First-principles data

r2SCAN+rVV10 run on Na4SrAs2 (R-3m, #166) finished: volume = 25.0 Å³/atom
r2SCAN run on ZrSn2S6 (P-3m1) finished: volume = 24.2 Å³/atom
r2SCAN run on NbSi (Cmcm, #63) finished: volume = 15.3 Å³/atom
rev-vdW-DF2 run on InSiTe3 (R-3, #148) finished: volume = 31.2 Å³/atom
r2SCAN+rVV10 run on NaLaSnI3Br3 (P3, #143) finished: volume = 37.9 Å³/atom
r2SCAN run on CeIrPt4Si (P4/mmm, #123) finished: volume = 16.6 Å³/atom
r2SCAN run on Li3MnOF3 (P4/nmm, #129) finished: volume = 9.0 Å³/atom
r2SCAN run on KNa2Ag3P2 (R-3m, #166) finished: volume = 23.1 Å³/atom
r2SCAN+rVV10 run on KNa(BH4)2 (R-3m, #166) finished: volume = 10.2 Å³/atom
r2SCAN run on K4Nb3SbO12 (R3m, #160) finished: volume = 12.8 Å³/atom
r2SCAN run on Li2Pb (I4/mmm, #139) finished: volume = 19.8 Å³/atom
optB86b-vdW run on PdPtHfS6 (Cm, #8) finished: volume = 20.0 Å³/atom
r2SCAN+rVV10 run on Li2CuAl (P63/mmc, #194) finished: volume = 16.7 Å³/atom
r2SCAN run on LuSF (Pnma) finished: volume = 15.9 Å³/atom; vs lab value: LuSF (R-3m): volume 18.72 Å³/atom (diffraction)
rev-vdW-DF2 run on Ta2WTe6 (P3m1, #156) finished: volume = 26.2 Å³/atom
r2SCAN run on ZrCoBN (P4/nmm, #129) finished: volume = 10.1 Å³/atom